{"compound": "RbYCrO4", "space_group": "P4/nmm", "method": "PBE+U", "V/N [Å3/atom]": 14.1}
{"compound": "AsGa2N", "space_group": "Pmn21", "method": "MACE-MPA-0 (machine-learned potential)", "V/N [Å3/atom]": 17.1}
{"compound": "copper disulphide (CuS2)", "space_group": "Cmcm", "system": "20 GPa", "method": "r²SCAN+rVV10", "V/N [Å3/atom]": 13.0, "experimental value": "CuS2 (P21) at ambient pressure: volume 15.46 Å³/atom (293 K, diffraction)"}
{"compound": "PbSi5Ge4C2", "space_group": "Cm", "system": "+1.5% biaxial strain in the (001) plane", "method": "r²SCAN", "V/N [Å3/atom]": 19.1}
{"compound": "FeMnNi6", "space_group": "Fm-3m", "method": "r²SCAN", "V/N [Å3/atom]": 11.0}
{"compound": "Sn3Ge3Si2", "space_group": "P3m1", "system": "-1% biaxial strain in the (11-20) plane", "method": "SevenNet-0 (machine-learned potential)", "V/N [Å3/atom]": 27.1}
{"compound": "InAu2Sb3", "space_group": "Imm2", "method": "r²SCAN", "V/N [Å3/atom]": 28.0}
{"compound": "AlB2-type tantalum diboride", "space_group": "P6/mmm", "system": "(0001) biaxial strain, ε = +1.5%", "method": "GGA-PBEsol", "V/N [Å3/atom]": 9.2, "experimental value": "unstrained TaB2 (P6/mmm): volume 8.81 Å³/atom (diffraction)"}